First-principles data

compound & symmetry & case & functional & remark & result & experiment \\
\hline
SrPt$_3$Si$_2$ & P6/mmm & - & optB88-vdW & doubtful & average DOS within approximately ±0.2 eV of the Fermi level 0.495 states/eV per atom & - \\
Ta$_3$N$_2$ & R-3c & - & PBEsol & - & compression modulus 319 GPa & - \\
SrFeGe & P4/nmm & - & SevenNet-0 (machine-learned potential) & not the ground state & elastic tensor component C$_{11}$ 48.02 GPa; elastic tensor component C$_{12}$ 8.36 GPa; elastic tensor component C$_{13}$ -0.43 GPa; elastic tensor component C$_{33}$ -0.51 GPa; elastic tensor component C$_{44}$ -0.07 GPa & - \\
CsScO$_2$ & R-3m & - & r2SCAN & - & formation enthalpy -2.83 eV/atom & - \\
Co$_3$RhFe$_2$Ga$_2$ & Fmmm & - & HSE06 & - & compression modulus 154 GPa & - \\
V6Mo & R-3 & - & PBEsol & - & computed electronic band gap 0.00 eV & - \\
SrZrN2 & R-3m & - & PBEsol & - & formation enthalpy -1.46 eV/atom & - \\
Ag$_2$In$_3$ & P-3m1 & - & vdW-DF2 & - & average DOS within approximately ±0.2 eV of the Fermi level 0.497 states/eV per atom & - \\
ordered Mg$_{0.5}$Cd$_{0.5}$Se$_{0.5}$S$_{0.5}$ & Pmm2 & -1.5% equibiaxial strain in (001) & PET-OMAD-S (machine-learned potential) & - & volume 19.7 Å^3/atom & - \\
ordered K$_{0.5}$Rb$_{0.5}$AlO$_2$ & I-4 & - & LDA & doubtful: it includes the strain energy of another functional's geometry & formation enthalpy -2.89 eV/atom & - \\
ordered SnTe$_{0.75}$Se$_{0.25}$ & C2 & - & LDA & - & average DOS within approximately ±0.2 eV of the Fermi level 0.273 states/eV per atom & - \\
MnPd$_5$ & P4/mmm & - & PBEsol & not the ground state & volume 14.4 Å^3/atom & - \\
LaCoSi & I4$_1$md & - & HSE06 & without LO-TO splitting & maximum zone-center phonon frequency (no LO-TO splitting) 317 cm-1 & - \\
BaRu & P6$_3$/mmc & - & HSE06 & - & computed electronic band gap 0.00 eV & - \\
cubic double perovskite Sr$_2$AlTaO$_6$ & - & 10 GPa & HSE06 & - & volume 11.2 Å^3/atom & - \\
Sc3SeS & P2/m & on the lattice of In3SeS & r2SCAN+SOC & - & computed electronic band gap 0.00 eV & - \\
ordered RbNa$_{0.5}$Li$_{0.5}$Se & P-4m2 & - & WC & - & formation enthalpy -1.26 eV/atom & - \\
Mg$_2$CdSnS$_4$ & R3m & - & PET-MAD-S 1.6 (machine-learned potential) & - & volume 20.0 Å^3/atom & - \\
NbSe$_2$Br$_2$ & P-1 & - & rev-vdW-DF2 & - & volume 26.5 Å^3/atom & volume 26.08 Å³/atom (293 K, diffraction) \\
Mg$_2$SnZnO$_4$ & Pmm2 & - & rVV10 & - & softest optical mode frequency at q = 0 (negative if unstable) 85.84 cm-1 & - \\
InAlSTe & Pm & +1% biaxial strain in the (001) plane & PBEsol & - & softest optical mode frequency at q = 0 (negative if unstable) 38.82 cm-1; average ε$_∞$ 12.91; static refractive index n(0) averaged over directions 3.592 & - \\
Ru$_2$CoAl$_3$ & P4/mmm & - & HSE06 & - & formation enthalpy -0.71 eV/atom & - \\
ordered In$_{0.75}$Ga$_{0.25}$Se$_{0.5}$S$_{0.5}$ & R3m & - & optB88-vdW & - & softest optical mode frequency at q = 0 (negative if unstable) 18.34 cm-1 & - \\
ordered Ti$_{0.5}$Hf$_{0.5}$B & Amm2 & - & HSE06 & - & softest optical mode frequency at q = 0 (negative if unstable) 252.7 cm-1 & - \\